Calculated properties

DFT (LDA) predicts that SbFeO2F2 (C2/c) (+1% biaxial strain in the (100) plane) (remark: doubtful) has a conduction-band effective mass of 5.89 m₀.
DFT-PBE gives trigonal NbSi2CGe2 (P3m1, #156) a formation energy per atom of 0.25 eV per atom.
DFT-r2SCAN predicts that In3Ga3PAs5 (Pmm2) (+0.75% uniaxial strain along [001]) has a volume per atom of 25.1 Å³ per atom.
DFT-r2SCAN predicts that cubic GeSn7 (P-43m, #215) (-0.8% uniaxial strain along [110]) has a volume per atom of 33.5 Å³ per atom.
DFT-PBEsol predicts that trigonal Cs2SnSiO4 (P-3m1, #164) has a D(E) averaged from about 0.2 eV below to about 0.2 eV above E_F of 0.354 states/eV per atom.
Experiment gives MgGeO3 (C2/c) a = 9.604, b = 8.937, c = 5.16 Å (298 K, X-ray powder diffraction, on the paper's own axes). Experiment gives MgGeO3 (ilmenite, R-3) at ambient pressure a density of 4.97 g/cm³. DFT-PBE gives clinopyroxene MgGeO3 (C2/c) (at 3 GPa) an a of 9.661 Å, a b-axis lattice constant of 8.986 Å, a cell parameter along the c axis of 5.205 Å, a crystal density of 4.336 g/cm3, an avg. NN distance r_NN of 1.823 Å and a minimum first-shell distance around Mg of 2.031 Å.
PET-OMat-S (machine-learned potential) predicts that rhombohedral Ga5N4As (R3m, #160) (remark: without LO-TO splitting) has a highest phonon wavenumber at q = 0 (without LO–TO splitting) of 645 cm^-1.
LAK gives trigonal GeBi2In2Te7 (P-3m1, #164) (remark: doubtful: it includes the strain energy of another functional's geometry) a formation energy per atom of -0.16 eV per atom.
DFT-PBEsol gives a sheet of Nb2SSe3 (on the lattice of Mo2SSe3) a D(E) averaged from about 0.2 eV below to about 0.2 eV above E_F of 0.987 states/eV per atom.
GFN1-xTB (tight binding) gives rhombohedral InGa3AlP5 (R3m, #160) (remark: without LO-TO splitting) a highest phonon wavenumber at q = 0 (without LO–TO splitting) of 396 cm^-1.
SCAN gives rhombohedral Ru2CoNi2Si10 (R3m, #160) (remark: doubtful: it includes the strain energy of another functional's geometry) a formation energy per atom of -0.36 eV per atom.
HSE06@PBE predicts that Li8SiGeO8 (Amm2) (-0.8% uniaxial strain along [010]) has a calculated min. direct gap of 6.530 eV.